RPBE run on orthorhombic perovskite HfO3Sr [Pnma, No. 62] finished: theoretical Eg = 4.2 eV; vs experiment: HfO3Sr (Pnma): band gap = 6.1 eV (film, spectroscopic ellipsometry)
G₀W₀@PBE run on orthorhombic In4Te3 [Pnnm, No. 58], r2SCAN+rVV10 optimized structure finished: theoretical Eg = 0.4 eV; vs experiment: band gap = 0.48 eV (In4Se3 type, orthorhombic, direct)
B3LYP run on orthorhombic GeMg2Se4 [Pnma, No. 62] finished: theoretical Eg = 2.8 eV; vs experiment: band gap = 2.02 eV (orthorhombic, single crystal)
r2SCAN0 run on monoclinic MoO7TeZn2 [P2_1, No. 4], using the r²SCAN-relaxed structure finished: theoretical Eg = 5.8 eV